formula	symmetry	system	method	result	experiment
O<sub>12</sub>Ru<sub>2</sub>Y<sub>5</sub>	C2/m	-	HSE06, on the structure from r2SCAN	electronic part of the relative permittivity (ε<sub>el</sub>) 5.27	-
ScSn<sub>6</sub>Te<sub>8</sub>	R-3	-	r2SCAN+rVV10	mass per unit volume 5.74 g/cm3; ΔE vs. competing phases 103 meV/atom; cohesive energy E<sub>c</sub> 3.37 eV atom⁻¹; DOS(E<sub>F</sub>) 0.42 per eV per atom	-
(110) BC<sub>4</sub>LiN<sub>4</sub> surface	P-43m	-	r2SCAN+rVV10	ionisation energy 9.54 eV	-
Sr3Si2As4	C2/c	face: (0 0 1), atoms: as cut	a search for surface states (r2SCAN)	calculated band gap at the surface 0.87 eV	-
Mg<sub>4</sub>SSe<sub>2</sub>Te	P-4m2	Li atom occupying a Mg lattice site	r2SCAN+rVV10, against HSE06's band edges	energy separation between the deepest defect level and the nearest band edge 1.06 eV; acceptor charge transition level referenced to the VBM 1.06 eV	-
ilmenite NaO<sub>3</sub>Sb	-	-	r2SCAN+rVV10	shear modulus G 44 GPa; modulus of elasticity 113 GPa	-
fluorite-type CoSi<sub>2</sub>	Fm-3m	-	r2SCAN meta-GGA	volume per atom 12.5 A^3/atom	volume 12.87 Å³/atom (diffraction)
Al<sub>2</sub>C<sub>2</sub>Ca	P-3m1	-	r2SCAN meta-GGA	mass per unit volume 3.02 g/cm3; ΔE vs. competing phases -87 meV/atom; cohesive energy E<sub>c</sub> 5.25 eV atom⁻¹	-